Crystal  Symmetry  Case  Functional  Average volume per atom [Å³ per atom]  experimental value
orthorhombic Al2PSb  Pmc2_1  -  LDA  24.2  -
monoclinic Hg3BiClI2  Pm  -  HSE06  39.4  -
rhombohedral magnesium cadmium sulfide Mg2Cd3S5  R-3m  +1% (10-10) biaxial strain  r²SCAN  19.5  -
Al2SnO5  Cmcm  -  rigid-ion Morse (force field)  10.8  -
low cristobalite (silicon dioxide)  -  -  PET-OMAD-S (machine-learned potential)  14.9  volume 14.11 Å³/atom (10 K, diffraction)
trigonal barium vanadium bismuth oxide BaVBiO6  P312  -  PBEsol  15.5  -
monoclinic HgZn4SeTe4  Cm  -  PET-OMAD-S (machine-learned potential)  27.9  -
Al2STe2  Imm2  -  PBEsol  28.4  -
trigonal calcium magnesium phosphide CaMg5P4  P-3m1  -  HSE06  20.4  -
orthorhombic NbVRh2Pt2Zn2  C222  -  r²SCAN  14.4  -
trigonal CdZn2Se2Te  P3m1  -  LDA  25.1  -
monoclinic Cs2BiSbN2  Cm  -  r²SCAN  37.4  -